Q: What does r2SCAN give for SnPd6Nb [P4/mmm, #123]?
A: The resistivity from phonons at 300 K (in the basal plane) is 37.76 μΩ cm, the resistivity from phonons at 300 K (along c) is 34.17 μΩ cm, the electron-phonon coupling constant λ is 0.304 and the electrons' mean free path at 300 K is 6.299 nm.

Task: estimate the r2SCAN result for AlGa2N3 [P31m, #157].
Answer: computed smallest direct gap 3.097 eV
As measured, AlGa2N3 (alloy, P63mc) has a band gap of 4.09 eV (film, photoluminescence peak).

Q: What does LDA give for AlGeO3 [P-31m, #162] (at 5 gigapascals)?
A: The computed smallest direct gap is 3.705 eV.

Q: What does EAM (force field) give for AlAgNiCo [Pmm2, #25]?
A: The bulk modulus is 114 GPa.

Q: What does r2SCAN+SOC give for Hf2RuZn [P4/mmm]?
A: The computed band gap is 0.00 eV.

Task: estimate the PBEsol result for Ti3Au2Ga [P4/mmm].
Answer: density of states within about 0.2 eV of the Fermi level 1.036 states/eV per atom, Drude plasma energy (mean over directions) 5.027 eV, Drude plasma energy (in the basal plane) 5.766 eV, resistivity times mean free path, ρλ (mean over directions) 8.054 10⁻¹⁶ Ω m², resistivity times mean free path, ρλ (in the basal plane) 6.037 10⁻¹⁶ Ω m² and resistivity times mean free path, ρλ (along c) 24.29 10⁻¹⁶ Ω m²

Q: What does PBEsol give for ScZn3S4 [Cmmm, #65]?
A: The density of states within about 0.2 eV of the Fermi level is 0.341 states/eV per atom.

Q: What does AM05 give for TiNbN2 [Pmc21, #26] (fixed NbMoN2 cell)?
A: The density of states within about 0.2 eV of the Fermi level is 0.618 states/eV per atom.

Q: What does LDA give for Sc2SiS [R-3m] (remark: doubtful: it includes the strain energy of another functional's geometry)?
A: The formation energy is -1.40 eV per atom.

Q: What does MACE-MPA-0 (machine-learned potential) give for RbKLi2Se2 [P4mm] (+1.5% biaxial strain in the (110) plane)?
A: The energy relative to the unstrained cell is 1.652 meV/atom and the mean in-plane stress, positive in tension is 0.660 GPa.

Task: estimate the Stillinger-Weber (force field) result for ZnHgSe2 [Cm, #8] (at 4 gigapascals).
Answer: lowest optical phonon at the zone centre (negative if imaginary) 50.95 cm⁻¹

Q: What does r2SCAN+D3(BJ) give for POFCl2 [P21/c] (at 6 GPa)?
A: The lowest optical phonon at the zone centre (negative if imaginary) is 67.49 cm⁻¹.